First-principles data

Compound  Symmetry  Case  experiment  Functional  Result
infinite-layer SrCuO$_2$  -  at 8 GPa  -  r²SCAN  cell volume per atom 12 Å³/atom
AlMoN2  Pmma  -  -  LDA  average DOS within approximately ±0.2 eV of the Fermi level 0.383 states/eV per atom
trigonal Ga$_7$AlTe$_3$Se$_5$  P3m1, trigonal  -1.5% biaxial strain in the (0001) plane  -  MACE-MPA-0+D3(BJ) (machine-learned potential)  elastic strain energy 3.165 meV/atom; average in-plane stress (tensile positive) -1.296 GPa
orthorhombic In$_8$As$_3$Sb$_5$  C222, orthorhombic  -1.6% uniaxial strain along [100]  -  PBEsol  cell volume per atom 25 Å³/atom
tetragonal Hf$_2$CoN$_2$  I4/mmm, tetragonal  -  -  PBEsol+SOC  average DOS within approximately ±0.2 eV of the Fermi level 0.366 states/eV per atom; maximum absolute site-resolved orbital moment m$_{orb}$ 0.021 μ_B
CO2  R-3c  at 4 GPa  CO2 (Pa-3) at ambient pressure: volume 14.82 Å³/atom (150 K, diffraction)  r²SCAN+D3(BJ)  cell volume per atom 11 Å³/atom
trigonal ZrTaS$_2$Te$_2$  P3m1, trigonal  -  -  rev-vdW-DF2  calculated E$_{gap}$ 0.0 eV
CdZrO3  Pnma  -  -  SOGGA  bulk modulus K 181 GPa
α-MoB  -  -4.5% uniaxial strain along [001]  unstrained MoB (I41/amd): volume 10.23 Å³/atom (diffraction)  PBEsol  cell volume per atom 10 Å³/atom
NbMoAl6  P4/mmm  -4.5% uniaxial strain along [001], other dimensions held  -  HSEsol  calculated E$_{gap}$ 0.0 eV
orthorhombic Ga$_2$B$_3$N$_4$As  Imm2, orthorhombic  -  -  rev-vdW-DF2  average DOS within approximately ±0.2 eV of the Fermi level 0.155 states/eV per atom
h-TiAl$_2$  -  -  volume 16.09 Å³/atom (diffraction)  r²SCAN  cell volume per atom 16 Å³/atom